Calculated properties

Sn3Ge6Si [R3m, No. 160], -1% isotropic strain within the (0001) plane by DFT-LDA -> mean atomic volume 25 Å³/atom
CdBe3Se2Te2 [Pm, No. 6] by DFT (PBEsol) -> mean atomic volume 22 Å³/atom
C2GeSi [R3m, No. 160] by DFT (PBEsol) -> mean atomic volume 11 Å³/atom
Ga4Sb3P [P-43m, No. 215] by r2SCAN meta-GGA -> mean atomic volume 27 Å³/atom
W4S5Se3 [Pm], Pm order with 55% unlike pairs by GFN1-xTB (tight binding) -> mean atomic volume 18 Å³/atom
intermetallic LuIn3 [Pm-3m, No. 221] by r2SCAN+SOC -> mean atomic volume 24 Å³/atom; vs lab value: volume = 23.59 Å³/atom (diffraction)
Hf4CN2 [Cmme, No. 67] by PET-OMat-S (machine-learned potential) -> mean atomic volume 14 Å³/atom
magnesium hafnate [R3m, No. 160] by r2SCAN meta-GGA -> mean atomic volume 14 Å³/atom